ordered Ga0.75Al0.25N in #6
functional: PBE
calculated widest gap near the Fermi level: 2.426 eV
calculated gap between filled and empty levels: 2.426 eV
measured: Ga0.75Al0.25N (alloy): optical gap = 4.2 eV (film, nanostructure, 10 K, approximate absorption edge, waveguide layer in GaN quantum dot heterostructure, photoluminescence excitation)

AlP in Pa-3, neutral Al vacancy, 32-atom cell
functional: RPBE
calculated widest gap near the Fermi level: 0.400 eV
calculated gap between filled and empty levels: 0.000 eV
measured: undoped AlP (F-43m): band gap = 2.45 eV (300 K, indirect)

ordered Sn0.5Si0.5O2 in #141
functional: PBEsol
calculated widest gap near the Fermi level: 1.854 eV
calculated gap between filled and empty levels: 1.854 eV

CuCNSe in #160, Cl dopant on a Se site (ClSe), 1 in every 8 substituted
functional: PBE
remark: doubtful: the moment doesn't fit the electron count, so bands are partly filled on this k-mesh
calculated widest gap near the Fermi level: 0.951 eV
calculated gap between filled and empty levels: 0.000 eV

SnSi5C6 in #8
functional: PBE+D3
calculated widest gap near the Fermi level: 1.987 eV
calculated gap between filled and empty levels: 1.987 eV

beta-Si3N4
functional: LDA
calculated widest gap near the Fermi level: 4.105 eV
calculated gap between filled and empty levels: 4.105 eV
measured: Si3N4 (amorphous): band gap = 5.0 eV (approximate value)

magnesium zinc oxide (Mg5ZnO6) in #12, Au dopant on a Mg site (AuMg) (site 3 of 3), 6.67% Au doping
functional: HSE06@PBE
remark: doubtful
calculated widest gap near the Fermi level: 1.761 eV

sillimanite (Al2SiO5) in Pnma
functional: LDA
calculated widest gap near the Fermi level: 5.125 eV
calculated gap between filled and empty levels: 5.125 eV
measured: band gap = 9.1 eV (single crystal, XPS valence edge plus core-level electron energy loss onset)

hafnium oxide (HfO2) in #29, neutral native O interstitial (O_i), supercell of 24 atoms
functional: PBEsol
calculated widest gap near the Fermi level: 3.505 eV
calculated gap between filled and empty levels: 3.505 eV
measured: undoped HfO2 (phase not stated): band gap = 5.8 eV (approximate)

ordered Sn0.2Si0.3Ge0.5 in #5, neutral native Ge interstitial (Ge_i), supercell of 30 atoms
functional: HSE06
calculated widest gap near the Fermi level: 0.805 eV

Zn2SiO4 in I-42d, Au substituting for Zn, 1 in 8
functional: HSE06@PBE
remark: doubtful
calculated widest gap near the Fermi level: 1.657 eV
measured: undoped Zn2SiO4 (willemite, R-3): band gap = 5.4 eV

phenacite-type Ge3N4
functional: HSE06@PBE
calculated widest gap near the Fermi level: 3.641 eV
calculated gap between filled and empty levels: 3.641 eV

LaN3O6 in R3m
functional: PBEsol+D3
calculated widest gap near the Fermi level: 2.120 eV
calculated gap between filled and empty levels: 2.120 eV

Pt3PO4F3 in #146, N dopant on an O site (NO) (4-fold site), 12.5% N doping
functional: HSE06
calculated widest gap near the Fermi level: 2.014 eV
calculated gap between filled and empty levels: 0.000 eV
net spin moment of the cell: 1 μB
largest spin moment on one atom: 0.203 μB

Ti2N2O in #36
functional: r²SCAN0
calculated widest gap near the Fermi level: 4.197 eV
calculated gap between filled and empty levels: 4.197 eV

2H-MoS2 in #194, +1.5% biaxial strain in the (0001) plane
functional: PBE+D3(BJ)
calculated widest gap near the Fermi level: 0.728 eV
calculated gap between filled and empty levels: 0.728 eV